First-principles data

- tungsten phosphide (11-20) surface (P-6m2), 8.0 Å thick film: DFT-PBEsol workfunction 4.74 eV
- zirconium titanate (100) surface (Pmn21), 3.9 Å thick film: vdW-DF-C09 electron affinity (EA) 3.24 eV
- S1 Se1 Sn1 (Cm): HSE06@PBE calculated band gap Eg 1.43 eV [experiment: S1 Se1 Sn1 (alloy, P-3m1): band gap 1.59 eV (nanostructure, diffuse reflectance)]
- PtCoO2 (R-3m), (11-20) surface, 8.4 Å film: PW91 electronic density of states near the Fermi level (within about 0.2 eV) 0.542 states/eV per atom
- B2 RhIn (110) surface, 6.8 Å thick film: DFT-PBEsol electronic density of states near the Fermi level (within about 0.2 eV) 0.564 states/eV per atom
- 3R-MoSe2 (R3m), sheet, 2 layers: optB88-vdW cleavage energy Ecl 0.43 J m⁻²
- Al1 As1 Ga1 N1 (P3m1), neutral Ga vacancy (V_Ga) (4-fold site), supercell size: 32 atoms: DFT-PBEsol electronic density of states near the Fermi level (within about 0.4 eV) 0.136 states/eV per atom
- Co1 Cu1 Ni1 (100) surface (I4mm), 3.7 Å thick film: MACE-MPA-0 (machine-learned potential) surface energy per unit area 2.08 J m⁻²